Computed values

[GGA-PBEsol] LiZnF3 (space group Cm): magnetic moment = 0.0 μB per atom
[r²SCAN+rVV10] Eu2CuZnSn2 (space group P3m1): mass per unit volume = 7.67 g/cm3, energy relative to competing phases = 18 meV per atom, cohesive energy per atom = 3.51 eV atom⁻¹, electronic DOS g(EF) = 0.90 per eV per atom
[HSE06 hybrid DFT] lanthanum titanium oxynitride (space group Ima2): computed band gap = 2.3 eV
[HSE06 hybrid DFT] strontium disulfide (space group I4/mcm): computed band gap = 2.4 eV [observed: SrS2 (C2/c): band gap 2.47 eV (nanostructure, diffuse reflectance)]
[HSE06 hybrid DFT] thortveitite-type Ca2As2O7 (space group C2/m): computed minimum vertical gap between the valence and conduction bands = 5.74 eV
[r²SCANh] ZnBe2O3 (space group Cc): atomic volume = 8 Å³/atom
[r²SCAN+U] β-V2O5 (space group P21/m): formation energy = -2.3 eV atom⁻¹ [observed: V2O5 (Pmmn): formation enthalpy -1551 kJ/mol (powder, 298 K, standard enthalpy quoted from the CRC Handbook)]
[r2SCAN meta-GGA] Ti3InN (space group Cmcm): atomic volume = 15 Å³/atom
[r2SCAN meta-GGA] tetragonal zircon bismuth orthovanadate (space group I41/amd): rigidity modulus = 37.9 GPa, modulus of elasticity in tension = 103 GPa
[r2SCAN meta-GGA] Be2TiO4 (space group R-3): mass per unit volume = 3.15 g/cm3, energy relative to competing phases = 84 meV per atom, cohesive energy per atom = 6.42 eV atom⁻¹
[r2SCAN meta-GGA] NbC (space group P63/mmc): formation energy = -0.3 eV atom⁻¹ [observed: NbC (NaCl type, Fm-3m): formation enthalpy -139.8 kJ/mol, or -0.7245 eV/atom]
[HSEsol] Cs2BiCuCl6 (space group P4/mmm): formation energy = -1.4 eV atom⁻¹
[r2SCAN meta-GGA] BiAl(BO3)2 (space group R-3): ε∞ (r2SCAN) = 3.91
[HSE06 hybrid DFT] PtIBr (space group R-3): computed minimum vertical gap between the valence and conduction bands = 2.26 eV, computed band gap with SOC = 2.13 eV
[r²SCAN+U+rVV10] VTcBr2Cl4 (space group C2/m): mass per unit volume = 3.68 g/cm3, energy relative to competing phases = -20 meV per atom
[r2SCAN meta-GGA] Gd2AuON (space group I-4m2): atomic volume = 20 Å³/atom
[r²SCAN+U] LiCo2CrO4 (space group P2/m): atomic volume = 9 Å³/atom
[r2SCAN meta-GGA] Cs3Mn4Fe2Sb6 (space group C2/m): formation energy = -0.3 eV atom⁻¹
[PBEsol+DMFT at 600 K with a fixed double counting, paramagnetic] MnBe2 (space group Fd-3m), double counting: fixed, kelvin: 600: DMFT spectral gap in the paramagnetic state = 0.0 eV, DMFT mass renormalization = 3.1, DMFT-calculated electronic heat capacity coefficient per f.u. = 20.3 mJ/(mol K²), DMFT persistent local moment = 1.5 μB, instantaneous on-site magnetic moment m_inst (DMFT) = 2.42 μB
[r²SCANh] NaLiGeF6 (space group R3): computed band gap = 8.6 eV
[r²SCAN+rVV10] ThSnOSe2 (space group P4/nmm): computed band gap = 0.7 eV
[HSE06 hybrid DFT] PbGeO3 (space group P2/c): computed band gap = 3.9 eV [observed: PbGeO3 (phase not stated): optical gap 3.94 eV (powder, nanostructure, flower-like microstructures of nanorods 100-300 nm wide, optical absorption edge)]
[r2SCAN meta-GGA] barium bismuthate (space group Imma): atomic volume = 17 Å³/atom [observed: BaBiO3 (C2/m): volume 16.35 Å³/atom (diffraction)]
[HSE06 hybrid DFT] KBe2H5 (space group C2/c): atomic volume = 11 Å³/atom